Simulation summary

Ni4Zn, (110) thin film, ≈12-Å-thick layer, film plane {210} in the underlying cubic frame, outermost Ni exchanged for Pt / BEEF-vdW / mean density of states in a window of roughly ±0.2 eV centred on E_F: 1.222 states/eV per atom / spin polarization near the Fermi level: -58.10 % / largest atomic spin magnetic moment: 0.481 μ_B
In2HfSiO7 [Cm] / MACE-MPA-0 (machine-learned potential) / Voigt–Reuss–Hill shear modulus: 41.31 GPa / Hill-averaged Young's modulus: 110.4 GPa / highest Gamma-point phonon wavenumber of the calculated cell: 970.9 cm-1 / Poisson's ratio (Hill): 0.336 / isotropic aggregate V_P: 5.331 km s⁻¹ / polycrystalline transverse sound velocity: 2.651 km s⁻¹
Sc4AsSe4(110) slab [I4/m, No. 87], 18.0 Å slab / GAM / mean density of states in a window of roughly ±0.2 eV centred on E_F: 0.412 states/eV per atom
Ge7Si4C3 [R3m, No. 160], neutral Si vacancy (V(Si)) (site 4 of 4), 42-atom supercell / GFN1-xTB (tight binding) / mean density of states in a window of roughly ±0.4 eV centred on E_F: 0.141 states/eV per atom
WRuGe2(110) slab [Fm-3m, No. 225], 4.3 Å slab / r2SCAN+D3(BJ)-ATM / calculated band gap E_g: 0.00 eV
YCuSi [P-6m2], (11-20) surface, 8.1 Å film / DFT-HSE06 / mean density of states in a window of roughly ±0.2 eV centred on E_F: 0.426 states/eV per atom
Hf2CN [Pmm2, No. 25] / vdW-DF2 / mean density of states in a window of roughly ±0.4 eV centred on E_F: 0.210 states/eV per atom
PdNb2S6 [C2/m], sheet, 2 layers / DFT-r2SCAN / mean density of states in a window of roughly ±0.2 eV centred on E_F: 0.141 states/eV per atom
RuIr2Co2 [P-3m1], (10-10) surface, 9.2 Å film / DFT-r2SCAN / mean density of states in a window of roughly ±0.2 eV centred on E_F: 1.045 states/eV per atom / spin polarization near the Fermi level: -17.94 % / largest atomic spin magnetic moment: 2.119 μ_B
LaY3HfZr3O14 [R-3m, No. 166] / DFT-PBEsol / atomic volume: 13.2 Å^3/atom
BaAgZn2 [R-3m], neutral B interstitial, 32-atom cell, from the pure elements / DFT-r2SCAN / E_f: 1.74 eV
Ba2HgAsSb [P21/m], (010) surface, 4.7 Å film / MACE-MPA-0+D3(BJ) (machine-learned potential) / γ_surf: 0.66 J/m²
CaCu3Ge4O12 [Im-3, No. 204] / optB86b-vdW+U+SOC / largest atomic spin magnetic moment: 0.723 μ_B / maximum absolute site-resolved orbital moment m_orb: 0.152 μ_B [lab value: ordered moment 1.1 μB (polycrystal, for Cu, 5 K, SQUID saturation magnetization per Cu)]
Ni5InSe [P4/mmm, No. 123], substitutional Br impurity at the Se site (Br(Se)), on 1 of 4 sublattice sites / DFT-r2SCAN / mean density of states in a window of roughly ±0.4 eV centred on E_F: 0.657 states/eV per atom
Cd3Ga2GeO8 [Cm, No. 8], neutral Cd vacancy (V(Cd)) (site 3 of 3), 28-atom supercell / DFT (LDA) / net magnetic moment of the simulation cell (spin only): 2 μ_B / largest atomic spin magnetic moment: 0.537 μ_B
SrCuSb(11-20) slab [P63/mmc, No. 194], 6.7 Å slab / DFT-PBEsol / γ_surf: 0.92 J/m²